Simulation summary

GGA-PBEsol gives NaCl-type tin antimonide (+2.4% biaxial strain in the (001) plane) an average DOS within approximately ±0.2 eV of the Fermi level of 0.481 states/eV per atom, a mean magnitude of the group velocity on the Fermi surface of 12.88 10⁵ m/s, a strain energy of 14.82 meV atom⁻¹ and an average of the two in-plane principal stresses (tension taken as positive) of 3.223 GPa. GGA-PBE gives Si2CO6 (space group C2) (at 5 GPa) a theoretical band gap of 6.58 eV. MACE-MPA-0 (machine-learned potential) predicts that PbZrTe3 (space group P4mm) (remark: doubtful: it relaxed to a cell whose proportions differ from the given one's by over 8%) has a volume per atom of 38.4 Å³/atom. optB88-vdW gives Al2AsN (space group Cm) a theoretical band gap of 0.00 eV. r²SCAN gives titania (TiO2) (space group P63/mmc) an average electron effective mass of 1.03 mₑ. In experiments on TiO2 (anatase, I41/amd), the electron mass is 1 m_e (smallest effective mass, slightly oxygen-deficient). rSCAN predicts that hcp Ru (space group P63/mmc) (-1.5% biaxial strain in the (10-10) plane) has a theoretical band gap of 0.00 eV. In experiments on unstrained Ru (P63/mmc), the band gap is 0 eV (a metal, no gap). GGA-PBE predicts that half-Heusler TiNiSi (+1.6% uniaxial strain along [111]) has an a-axis lattice constant of 5.591 Å, a D_calc of 5.118 g/cm3, an average nearest-neighbour interatomic distance of 2.413 Å, a shortest center-to-vertex distance in the Si coordination polyhedron of 2.412 Å, a first-shell Si bond distance (max.) of 2.448 Å and a mean ε_trans of -0.362 %. GGA-PBE predicts that D022 Mn3Ga (space group I4/mmm) (+1% uniaxial strain along [100]) has a magnetic moment per atom of 0.42 μ_B/atom. When unstrained Mn3Ga (D0_22, I4/mmm) is measured, the saturation moment per atom is 0.1 μB. GGA-PBEsol gives Sn2SeTe (space group P4/mmm) a formation enthalpy of -0.33 eV/atom. LDA gives CoAl2 (space group P-3m1) (at 8 GPa) a magnetic moment per atom of 0.02 μ_B/atom. PET-OMat-S (machine-learned potential) predicts that hexagonal WC (space group P-6m2) has a bulk modulus K of 377 GPa. As measured, it has a bulk modulus of 384 GPa (multi-anvil XRD equation of state). Stillinger-Weber (force field) predicts that HgS (space group P63mc) (at 12 GPa) has a volume per atom of 21.8 Å³/atom. In the lab, HgS (F-43m) at ambient pressure shows a volume of 25.05 Å³/atom (diffraction).